At the DFT (PBE) level, PtLi<sub>2</sub>P<sub>2</sub>O<sub>7</sub> [Imma] shows a theoretical smallest direct gap of 1.062 eV.
At the PET-OMat-S+D3(BJ) (machine-learned potential) level, the cesium sodium lead chloride CsNaPb<sub>2</sub>Cl<sub>6</sub> [P4/mmm] shows a lowest optical phonon frequency at Γ (imaginary shown as negative) of 16.90 1/cm.
According to DFT (PBEsol), the cobalt nickel oxide CoNiO<sub>3</sub> [R-3] (-1.5% biaxial strain in the (0001) plane) has a density of states N(E) averaged over approximately E<sub>F</sub> ± 0.2 eV of 0.435 states/eV per atom, a DOS spin polarization near E<sub>F</sub> of 79.35 %, a largest local magnetic moment (spin contribution) of 0.743 μ_B, an elastic strain energy of 5.232 meV per atom and a direction-averaged in-plane stress σ<sub>ip</sub> (positive for tension) of -6.273 GPa.
At the DFT (PBE) level, Ni<sub>2</sub>Cu<sub>3</sub>Al<sub>5</sub> intermetallic [P4/mmm] shows a V/N of 12.8 Å^3/atom.
At the MACE-MPA-0 (machine-learned potential) level, CoNiIn2 [P4/mmm] (-0.8% biaxial strain in the (001) plane) shows an elastic strain energy of 0.710 meV per atom and a direction-averaged in-plane stress σ<sub>ip</sub> (positive for tension) of -0.917 GPa.
At the DFT (PBEsol) level, the gallium aluminum nitride GaAlN<sub>2</sub> [P3m1] (+0.8% biaxial strain in the (0001) plane) shows an electron band mass of 0.24 m_0.
At the PET-OMat-S+D3(BJ) (machine-learned potential) level, the tantalum vanadium oxide TaVO<sub>5</sub> [Pnma] (-2.4% biaxial strain in the (001) plane) shows a V/N of 16.5 Å^3/atom. As measured, unstrained TaVO5 (Pnma) has a volume of 16.19 Å³/atom (diffraction).
According to DFT (PBE), Pt8Bi2Te [P4/mmm] has a density of states N(E) averaged over approximately E<sub>F</sub> ± 0.4 eV of 0.423 states/eV per atom.
At the r2SCAN meta-GGA level, PbBr2 [P42/mnm] (+1% biaxial strain in the (001) plane) shows an electron band mass of 0.33 m_0.
According to WC, the cadmium mercury selenide Cd<sub>2</sub>HgSe<sub>3</sub> [Imm2] has a Voigt–Reuss–Hill shear modulus of 12.28 GPa, a polycrystalline Young's modulus (Hill) of 34.41 GPa, a Poisson's ratio (Voigt–Reuss–Hill average) of 0.401, an aggregate compressional wave velocity V<sub>P</sub> of 3.369 km/s, an isotropic aggregate V<sub>S</sub> of 1.371 km/s and a θ<sub>D</sub>^el of 152.1 K.
At the DFT (PBEsol) level, the magnesium oxide MgO (+4.5% biaxial strain in the (111) plane) (remark: without LO-TO splitting) shows a highest phonon wavenumber at q = 0 (without LO–TO splitting) of 324 1/cm. Measurements on unstrained MgO (rocksalt, Fm-3m) find a highest zone-centre phonon of 396 cm⁻¹ (single crystal, 300 K, infrared spectroscopic ellipsometry).
According to HSE06@PBE, a sheet of AsSbSTe2 (-1.5% biaxial strain in its plane) (remark: doubtful) has a conduction band minimum below the vacuum level of 4.38 eV.